Calculated properties

| Formula | Symmetry | Case | Theory | Remark | Result | lab value |
|---|---|---|---|---|---|---|
| Hg2Cd2ZnTe5 | #119 | neutral Cd-site vacancy | r2SCAN+rVV10 | - | ΔM_tot per vacancy 0.00 μB | - |
| NiCuBi2 | #164 | (11-22) face, no spin | r2SCAN | - | E_surf 0.74 J m⁻² | - |
| K2ZnSe2 | #72 | (010) face | r2SCAN+rVV10 | - | E_vac − E_VBM 3.99 eV | - |
| CaPt5As | #123 | - | r2SCAN | - | formation energy from the elements -0.55 eV/atom | - |
| Sc2TeO6 (scandium tellurate) | #150 | - | r2SCAN | - | formation energy from the elements -2.70 eV/atom | - |
| Cu3Ga | #194 | (20-21) face | r2SCAN | - | workfunction 4.76 eV | - |
| BaAg2S2 | #164 | - | r2SCAN | - | magnetic moment per atom 0.00 Bohr magnetons per atom | - |
| Mg8V5O16 | #12 | - | r2SCAN+U | - | compression modulus 154 GPa | - |
| Nb5GaC2 | #71 | (103) face | r2SCAN | - | workfunction 4.60 eV | - |
| Dy5Zn3 | I4/mcm | (105) surface | r2SCAN | - | E_surf 1.27 J m⁻² | - |
| HoPtSb | #216 | neutral Pt-site vacancy | r2SCAN | 4f moments left out | ΔM_tot per vacancy 0.00 μB | - |
| Hf3BN2 | Immm | interstitial Co | LDA | - | binding energy for single-Co insertion -4.22 eV; lattice volume expansion due to a single cobalt interstitial 15.4 Å³; Δμ_tot of the cell upon incorporation of a single Co atom 0.00 μB | - |
| Li2Ta4O11 | #167 | - | HSE06 | - | calculated smallest valence-to-conduction band separation at the same k-point 5.20 eV | - |
| SrLaPtAs2 | C2/m | (001) surface | the study of adsorption in HSE06 (starting from r2SCAN's structures) | - | HSE06 ΔE_ads(H) 0.30 eV; HSE06 ΔE_ads(S) -1.303 eV; E_ads(H) − E_ads(S) (HSE06) 1.60 eV | - |
| half-Heusler NbCoSb | - | - | r2SCAN+rVV10 | - | magnetic moment per atom 0.33 Bohr magnetons per atom | - |
| CuTa2S4 | #26 | - | r2SCAN | - | compression modulus 96 GPa | - |
| NaZnAs | #129 | - | HSE06 | - | cell volume per atom 20.5 A^3/atom | - |
| Hf2Si | I4/mcm | (211) surface | BEEF-vdW, on RPBE's structures | - | E_ads(H) from BEEF-vdW -0.92 eV | - |
| MnCo3Ge2 | #164 | - | r2SCAN | - | magnetic moment per atom 1.01 Bohr magnetons per atom | - |
| Zr4CoPd | #97 | (112) face | r2SCAN | - | E_surf 1.82 J m⁻² | - |
| ScTi9N9 | #2 | (103) face | PBEsol | - | E_surf 1.59 J m⁻² | - |
| Fe12SiB5 | #71 | - | r2SCAN | - | cell volume per atom 9.7 A^3/atom | - |
| NbSi | #62 | (210) face | r2SCAN | - | workfunction 4.44 eV | - |
| CaV2O6 (calcium metavanadate) | #12 | - | r2SCAN | - | ρ_calc 3.58 g/cm³; formation energy ΔEcp relative to the most competing phases 6 meV atom⁻¹; E_coh per atom 5.96 eV/atom | - |
| β-bismuth orthoniobate | - | - | HSE06 | - | calculated smallest valence-to-conduction band separation at the same k-point 3.85 eV; calculated Eg^SOC 3.68 eV | band gap = 3.36 eV (powder, diffuse reflectance), optical gap = 3.36 eV (at an unstated temperature, by diffuse reflectance, on a polycrystal) |
| MgB2O4 (magnesium metaborate) | #15 | - | r2SCAN | - | compression modulus 166 GPa | - |
| RuNbO4 | #65 | - | r2SCAN | - | compression modulus 248 GPa | - |
| In2AlAs3 | #119 | - | r2SCAN | - | cell volume per atom 26.4 A^3/atom | - |
| NiAs-type magnesium telluride | - | temperature: 300, carriers: electrons, doping: 19 | phonons at Γ and the response to a field (r2SCAN+rVV10) | - | static dielectric constant used in AMSET 17.6; effective POP energy 33 meV | - |
| Ba3Pt4Bi4 | #71 | (110) face | r2SCAN | - | E_surf 0.55 J m⁻² | - |
| KZnAs | #194 | - | DD-r2SCANH with spin-orbit coupling | - | energy by which the lowest direct gap exceeds the band gap with the DD-r2SCANH functional 0.00 eV | - |
| KLiSe2O7 | #2 | - | r2SCAN | - | formation energy from the elements -1.20 eV/atom | - |